Computed values

- NbMo2Si6 (C222): DFT (PBEsol) (remark: without LO-TO splitting) highest phonon wavenumber at q = 0 (without LO–TO splitting) 425 cm⁻¹
- Sn2Si2CGe3 (Amm2): HSE06 hybrid DFT compression modulus 78 GPa
- MgTiN2 (R-3m): HSE06 hybrid DFT computed bandgap energy 1.3 eV
- L12 MnPt3 (Pm-3m), -1% biaxial strain parallel to (111): LDA (VWN) net magnetization 1.0 μB/atom; vs experimental value: unstrained MnPt3 (Pm-3m): saturation moment per atom = 1.01 μB
- Mg2GeO4 (magnesium orthogermanate) (Fd-3m): r²SCAN+D3(BJ)-ATM computed bandgap energy 4.2 eV; vs experimental value: Mg2GeO4 (spinel, Fd-3m): optical gap = 5.1 eV (film, spectroscopic ellipsometry)
- Ba2AuSb (Fm-3m): optB86b-vdW V/N 34 Å3/atom
- Mg2Ge (magnesium germanide) (P4/nmm): r2SCAN meta-GGA near-Fermi-level density of states (DOS, window half-width ≈ 0.2 eV) 0.245 states/eV per atom, Voigt–Reuss–Hill shear modulus 33.50 GPa, Young's modulus (Voigt–Reuss–Hill average) 83.72 GPa, relative energy vs. the Fm-3m polymorph 127.0 meV/atom, Poisson's ratio (Hill) 0.249, isotropic aggregate VP 5.499 km s⁻¹; vs experimental value: Mg2Ge (Fm-3m): shear modulus = 46.9 GPa (single crystal, isotropic average of measured single-crystal elastic constants)
- GaAlTe3 (R3c): PET-OMAD-S (machine-learned potential) V/N 27 Å3/atom